{"compound": "BePtBr6", "space_group": "C2221", "method": "DFT (r2SCAN)", "enthalpy of formation [eV/atom]": -0.6}
{"compound": "Bi₄GaGe₄O₁₈As", "space_group": "Pm", "method": "hybrid DFT (HSE06)", "mean atomic volume [Å3/atom]": 15}
{"compound": "Ta₄In₂N₅", "space_group": "P-6m2", "method": "r²SCAN+rVV10", "mean atomic volume [Å3/atom]": 13}
{"compound": "alpha-MnAs(10-12) slab", "method": "DFT (r2SCAN)", "work function Φ [eV]": 4.4}
{"compound": "ScNa₂SbSe₄(01-18) slab", "space_group": "R-3m", "method": "r²SCAN+rVV10", "surface formation energy [J m⁻²]": 0.4}
{"compound": "BiO2", "space_group": "C2/c", "system": "ion: O, by: vacancy, directions: 1", "method": "r²SCAN+rVV10 (on a learned potential's structures, which DFT didn't relax again where its forces were small, with any size correction from that potential's own relaxations)", "remark": "here with no correction for the supercell's size", "migration energy for vacancy-mediated O diffusion along the most favorable pathway [eV]": 0.46}
{"compound": "Sr2SnGe3(PO4)6", "space_group": "Cm", "method": "r²SCANh", "enthalpy of formation [eV/atom]": -2.4}
{"compound": "HfZr2WC4", "space_group": "P63mc", "method": "DFT (r2SCAN)", "magnetization M [μB per atom]": 0.0}
{"compound": "Ga₃RbO₅", "space_group": "Pmma", "method": "DFT (r2SCAN)", "crystal density [g/cm3]": 5.67, "energy relative to competing phases [meV/atom]": 31, "E_coh [eV/atom]": 4.64}
{"compound": "PmCsO₂", "space_group": "P6₃/mmc", "method": "DFT (r2SCAN)", "enthalpy of formation [eV/atom]": -2.8}
{"compound": "Os₂Re₆HfScHo₂(11-20) slab", "space_group": "P3m1", "method": "DFT-PBEsol", "work function Φ [eV]": 4.1}
{"compound": "NiZrB₂O₆", "space_group": "R-3", "method": "r²SCAN+U", "enthalpy of formation [eV/atom]": -2.7}
{"compound": "WTl₂O₆", "space_group": "Pbcn", "method": "hybrid DFT (HSE06)", "calculated smallest valence-to-conduction band separation at the same k-point [eV]": 2.97, "crystal density [g/cm3]": 9.78, "energy relative to competing phases [meV/atom]": 35}
{"compound": "Ac₃AsSe₃", "space_group": "R3c", "system": "neutral vacant selenium site (Va_Se)", "method": "DFT (r2SCAN)", "change in total cell magnetization due to one vacancy [μ_B]": 0.00}
{"compound": "InSbO₃", "space_group": "Pnma", "method": "HSE06+D3", "mean atomic volume [Å3/atom]": 14}
{"compound": "MoCaO₄", "space_group": "I4₁/amd", "lab value": "MoCaO4 (I41/a): band gap = 4.76 eV (single crystal, optical absorption edge)", "method": "hybrid DFT (HSE06)", "calculated smallest valence-to-conduction band separation at the same k-point [eV]": 5.28}
{"compound": "Rh₃La₄(211) slab", "space_group": "I-43d", "method": "r²SCAN+rVV10", "surface formation energy [J m⁻²]": 1.1}
{"compound": "GeSi4Br2", "space_group": "P-3m1", "method": "r²SCAN+D4", "enthalpy of formation [eV/atom]": -0.3}
{"compound": "FeNiSi", "space_group": "Pnma", "system": "no spin", "method": "DFT (r2SCAN)", "calculated band gap [eV]": 0.0}
{"compound": "Cu2HgSiSe3S", "space_group": "Cm", "method": "hybrid DFT (HSE06)", "calculated band gap [eV]": 1.1}
{"compound": "Al₂Ga₂Ni₃", "space_group": "I4/mmm", "method": "DFT (r2SCAN)", "crystal density [g/cm3]": 7.06, "energy relative to competing phases [meV/atom]": 122, "E_coh [eV/atom]": 4.26, "DOS at the Fermi level [per eV per atom]": 0.32}
{"compound": "Zr₂ScRbO₂N₂", "space_group": "R3m", "method": "DFT (r2SCAN)", "crystal density [g/cm3]": 5.78, "energy relative to competing phases [meV/atom]": 79, "E_coh [eV/atom]": 6.32, "DOS at the Fermi level [per eV per atom]": 0.17}
{"compound": "ThB₄O₈", "space_group": "C2/c", "method": "r²SCAN, quasi-harmonic to first order", "r²SCAN orientation-averaged coefficient of linear thermal expansion at 300 K [10⁻⁶/K]": 4.2, "r2SCAN average linear TEC in the range 300–1000 K [10⁻⁶/K]": 6.3, "thermodynamic Gruneisen parameter γth at T = 300 K from the r2SCAN meta-GGA": 0.81, "thermal pressure coefficient αK_T at 300 K calculated with r²SCAN [MPa/K]": 2.02}
{"compound": "calcite-type FeBO₃", "lab value": "density = 4.28 g/cm³ (trigonal, 298 K, X-ray density)", "method": "r²SCAN+U", "crystal density [g/cm3]": 4.23, "energy relative to competing phases [meV/atom]": -20}
{"compound": "Ti₁₀N₁₃", "space_group": "C2/m", "method": "DFT (r2SCAN)", "magnetization M [μB per atom]": 0.0}
{"compound": "scheelite-type YAsO4", "space_group": "I41/a", "method": "HSE06 with spin-orbit coupling where it matters, at 300 K", "n-type DOS effective mass md* at the HSE06 level [m0]": 0.48}
{"compound": "Hf8Cu5Pb2", "space_group": "Cmmm", "method": "SCAN", "mean atomic volume [Å3/atom]": 19}
{"compound": "SrBaCs₂H₆", "space_group": "P2₁/c", "method": "DFT (r2SCAN)", "optical dielectric constant calculated with r2SCAN": 3.02}
{"compound": "FeTeO3", "space_group": "Pnma", "system": "ion: Cu, by: interstitial, directions: 1", "method": "r²SCAN+U (on a learned potential's structures, which DFT didn't relax again where its forces were small, with any size correction from that potential's own relaxations)", "diffusion barrier of interstitial copper along the most favourable path [eV]": 0.45}
{"compound": "Pr4MgNi", "space_group": "F-43m", "method": "DFT (r2SCAN)", "K0 [GPa]": 43}
{"compound": "Ta8N13", "space_group": "Amm2", "method": "DFT (r2SCAN)", "mean atomic volume [Å3/atom]": 13}
{"compound": "SnBe₂GeP₄", "space_group": "P222₁", "method": "an optimally tuned hybrid with spin-orbit coupling", "calculated band gap [eV]": 1.6}